1. rutile MgF$_2$ [P4$_2$/mnm, #136], neutral magnesium vacancy (V$_\text{Mg}$), 24-atom cell, Mg-rich: PET-OMat-S (machine-learned potential) defect formation enthalpy ΔH$_f$ 12.60 eV
2. tetragonal MgC$_2$(001) slab [I4/mmm, #139], 8.4 Å film: SCAN computed energy band gap 2.99 eV
3. orthorhombic TaTiO$_4$ [Cmmm, #65]: RPBE (remark: doubtful) N(E) within ~0.4 eV of E$_F$ 0.477 states/eV per atom, spin polarisation near the Fermi level 62.64 %
4. tetragonal KCsH$_2$F$_4$ [I422, #97]: DFT (PBEsol) density 3.230 g/cm^3, mean NN distance 1.596 Å, a-axis length 5.925 Å, unit-cell parameter c 7.322 Å, avg. distance from Cs to its 8 NNs 2.939 Å, avg. distance from K to its 8 NNs 2.939 Å
5. monoclinic VNbAs$_4$ [Cm, #8]: DFT (PBE) a-axis length 9.279 Å, b lattice parameter 3.354 Å, unit-cell parameter c 7.702 Å, density 7.069 g/cm^3, mean NN distance 2.583 Å, angle between the a and c axes of the conventional cell 119.6 deg
6. trigonal PtSnSSe$_3$ [P3m1, #156], phosphorus at the selenium position (P$_\text{Se}$) (site 1 of 3), 1 in 12: PBE+D3(BJ) a-axis length 3.778 Å, unit-cell parameter c 10.40 Å, average nearest-neighbor distance at the 3-coordinate dopant site 2.388 Å, ΔV/V (per-atom volumes) -2.198 %
7. rhombohedral AlGaO$_3$(11$\bar{2}$0) slab [R3c, #161], 9.8 Å film: DFT (PBE) computed energy band gap 2.27 eV; vs experimental value: AlGaO3 (alloy, R-3c): band gap 6.45 eV (film, XPS energy-loss onset)
8. trigonal BiSbI$_6$ [P312, #149]: HSE06@PBE computed smallest direct gap 2.503 eV
9. Co$_2$Fe$_3$, (0001)-oriented film, about 8 Å thick ({111} on the underlying cubic axes), with Pd for the outermost Co: DFT (PBE) total magnetic moment per atom 2.09 Bohr magnetons per atom
10. hexagonal WS$_2$ [P6$_3$/mmc, #194], neutral lithium interstitial (Li$_\text{i}$), 24-atom cell, W-rich: rev-vdW-DF2 (remark: doubtful: it includes the strain energy of another functional's geometry) defect formation enthalpy ΔH$_f$ -0.07 eV
11. tetragonal TiNbCN [I$\bar{4}$m2, #119]: r2SCAN meta-GGA volume per atom 10.5 Å^3/atom
12. cubic Al$_2$Ba [Fd$\bar{3}$m, #227]: r2SCAN meta-GGA a-axis length 8.511 Å; vs experimental value: a = 8.702 Å
13. D022 Ni$_3$V [I4/mmm, #139]: DFT (PBEsol) computed energy band gap 0.00 eV
14. Al$_6$In, (100)-oriented film, about 14 Å thick ({221} on the underlying cubic axes), with Zn for the outermost Al: DFT (PBEsol) N(E) within ~0.2 eV of E$_F$ 0.402 states/eV per atom
15. cubic InAgLi$_2$ [F$\bar{4}$3m, #216], neutral lithium-on-indium antisite (Li$_\text{In}$), 32-atom cell, from the pure elements: PET-OMAD-S (machine-learned potential) defect formation enthalpy ΔH$_f$ 0.78 eV
16. Mo: MEAM (force field) volume per atom 15.6 Å^3/atom; vs experimental value: volume 15.58 Å³/atom (diffraction)
17. trigonal Mo$_3$TiCN$_3$ [P3m1, #156], tungsten at the molybdenum position (W$_\text{Mo}$) (site 1 of 3), 8.33% W: r2SCAN meta-GGA a-axis length 2.878 Å, unit-cell parameter c 11.32 Å, average nearest-neighbor distance at the 6-coordinate dopant site 2.120 Å, ΔV/V (per-atom volumes) 0.312 %
18. orthorhombic Pd$_2$GeSi(010) slab [Pmc2$_1$, #26], 18.8 Å film: optB86b-vdW N(E) within ~0.2 eV of E$_F$ 0.376 states/eV per atom
19. monoclinic Ta$_2$YLaO$_8$ [C2, #5]: vdW-DF-cx (remark: doubtful: it includes the strain energy of another functional's geometry) ΔH$_f$ -3.47 eV atom⁻¹
20. trigonal W$_2$Ta$_2$S$_7$Se [P3m1, #156], neutral selenium-on-sulfur antisite (Se$_\text{S}$) (site 3 of 7), 36-atom cell: PBE+D3(BJ) N(E) within ~0.4 eV of E$_F$ 0.325 states/eV per atom
21. rhombohedral VTiC$_2$(10$\bar{1}$0) slab [R$\bar{3}$m, #166], 5.2 Å film: DFT-LDA computed energy band gap 0.00 eV
22. triclinic RuTiTaHfO$_8$ [P$\bar{1}$, #2]: HSE06 hybrid DFT maximum site-projected spin moment 0.856 μB
23. monoclinic Zr$_2$O$_2$STe(100) slab [P2$_1$, #4], 5.8 Å film: MACE-MPA-0 (machine-learned potential) E$_{surf}$ 0.65 J m⁻²
24. trigonal ZnHgSe$_2$ [P3m1, #156]: DFT (PBEsol) volume per atom 25.6 Å^3/atom
25. trigonal Zn$_5$MgO$_6$ [P3m1, #156], copper at the zinc position (Cu$_\text{Zn}$) (site 4 of 5), 1 in 15: DFT (PBEsol) total magnetization of the cell 0.999 μB, maximum site-projected spin moment 0.556 μB
26. cubic Cu$_2$Na [Fd$\bar{3}$m, #227], neutral sodium vacancy (V$_\text{Na}$), 48-atom cell, Cu-rich: DFT (PBEsol) (remark: doubtful) defect formation enthalpy ΔH$_f$ 1.60 eV
27. triclinic SiO$_2$ [P1, #1], aluminum at the silicon position (Al$_\text{Si}$) (site 3 of 4), 1 in 16: HSE06@PBE computed widest DOS gap near the Fermi level E$_F$ 6.227 eV, computed energy of the lowest unoccupied state relative to the highest occupied state 1.096 eV, total magnetization of the cell 1 μB, maximum site-projected spin moment 0.203 μB; vs experimental value: undoped SiO2 (quartz, P3121): band gap 9.0 eV (approximate)
28. monoclinic TiNaAgO$_3$ [C2/c, #15]: SevenNet-0 (machine-learned potential) volume per atom 13.8 Å^3/atom
29. orthorhombic AlIn$_2$AsSb$_2$(010) slab [Imm2, #44], 13.2 Å film: DFT-LDA computed smallest direct gap 0.472 eV
30. FeB-type NiY(010) slab [Pnma, #62], 6.1 Å film: DFT (PBEsol) E$_{surf}$ 1.45 J m⁻²
31. tetragonal NiW(110) slab [P4/mmm, #123], 9.3 Å film: AM05 (remark: doubtful: it includes the strain energy of another functional's geometry) E$_{surf}$ 3.31 J m⁻²
32. TiSi$_2$, (001)-oriented film, about 7 Å thick, with Al for the outermost Si: DFT (PBE) work function 4.60 eV